First-principles data

Crystal; Symmetry; System; Functional; Remark; Volume [Å^3/atom]; lab value
AgNi2IO6; R3; -2% biaxial strain in the (0001) plane; DFT-PBEsol; not the ground state; 11; -
LiZr4TiGe4; P4/m; -; SevenNet-l3i5 (machine-learned potential); -; 19; -
6H-ZnS; P63mc; -; DFT (LDA); -; 19; ZnS (16-layer polytype, P63mc): volume = 19.78 Å³/atom (diffraction)
TiCo4Pt3; I4/mmm; at a pressure of 9 GPa; EAM (force field); -; 13; -
PdCo2Ge2; P4/mbm; -; DFT-r2SCAN; -; 13; -
Rh2Ir4In7Sn; Pm; -; PET-OMat-S (machine-learned potential); -; 21; -
Sr3Y2Cu2O5Se2; I4/mmm; -; DFT-r2SCAN; -; 18; -
Ag2Cu2Al; Imm2; -3% uniaxial strain along [100]; DFT-r2SCAN; -; 14; -